Simulation summary

Crystal & Space group & System & Method & Remark & Result & expt. \\
\hline
CaMgO4 & P2_1/c & - & MACE-MPA-0+D3(BJ) (machine-learned potential) & - & mean atomic volume 11 A^3/atom & - \\
ordered NbAs0.5P0.5(010) surface & Imm2 & 3.4 Å slab & PBEsol & - & mean nearest-neighbour (NN) spacing 2.429 Å; film thickness (nucleus to nucleus) 4.778 Å; shortest interatomic contact 2.394 Å & - \\
HfZrS2Se2 & P-3m1 & - & r²SCAN+D3(BJ) & - & lattice parameter along the a axis 3.707 Å; lattice constant c 12.03 Å & - \\
BiInSe3 & R3m & 2D slab, 1-layer & HSE06@PBE & - & calculated smallest direct gap 2.063 eV & - \\
CdZn2In2O6 & R3m & neutral antisite Zn on the In sublattice (Zn_In) (5-fold site), simulation box of 44 atoms & r²SCAN & - & net μ_spin per cell 1 μB; largest on-site spin moment 0.707 μB & - \\
yttrium hexaboride & Pm-3m & neutral B self-interstitial (B_i), 28-atom cell, Y-rich growth conditions & LDA & doubtful: it includes the strain energy of another functional's geometry & ΔE_f 3.7 eV & - \\
Cu2MnGaTe4 & I-4 & - & PBEsol & - & lattice parameter along the a axis 5.940 Å; lattice constant c 11.98 Å & - \\
Hf4Zr2Ni3Pt3Ge6 & Pmm2 & - & r²SCAN & - & mean atomic volume 18 A^3/atom & - \\
CuPt-ordered In0.5Al0.5P(11-20) surface & - & 6.0 Å slab & PBE & - & ionization potential (IP) 5.5 eV & - \\
thallium(I) metavanadate & Pbcm & H at the O position (H_O) (site 3 of 3), sublattice concentration 1/24 & PBEsol & - & net μ_spin per cell 1 μB; largest on-site spin moment 0.535 μB & - \\
HfZrNb2O8 & Pm & - & PBEsol & - & lattice parameter along the a axis 5.348 Å; cell parameter along the b axis 3.279 Å; lattice constant c 7.809 Å; crystallographic density D_x 7.396 g/cc; mean nearest-neighbour (NN) spacing 2.065 Å; conventional-cell β 106.9 deg & - \\
CdTiPAs & R3m & O at the P position (O_P), 12.5% O-doped & PBEsol & - & lattice parameter along the a axis 4.168 Å; lattice constant c 18.96 Å; mean distance between the dopant and its 4 nearest neighbours 2.392 Å; volume change per atom -1.815 % & - \\
η-MgZn2 & P6_3/mmc & Au at the Mg position (Au_Mg), sublattice concentration 1/12 & PBE & - & electronic DOS in a window of about ±0.4 eV centered on the Fermi energy 0.240 states/eV per atom & - \\
ordered Hf0.5Zr0.5O2 & P-4m2 & neutral antisite Hf on the Zr sublattice (Hf_Zr), 24-atom supercell, elemental reference states & r²SCAN+rVV10 & doubtful: it includes the strain energy of another functional's geometry & ΔE_f -0.3 eV & - \\
Y2O3 & R-3c & (0001) surface, 7.6 Å film & PBE & - & mean nearest-neighbour (NN) spacing 2.164 Å; film thickness (nucleus to nucleus) 5.925 Å; shortest interatomic contact 2.073 Å & - \\
orthorhombic germanium(II) selenide & - & 2D slab, 2 layers thick & rev-vdW-DF2 & - & ionization potential (IP) 4.7 eV & GeSe (orthorhombic (GeS-type, Pnma)): ionisation energy = 5.47 eV (photoemission) \\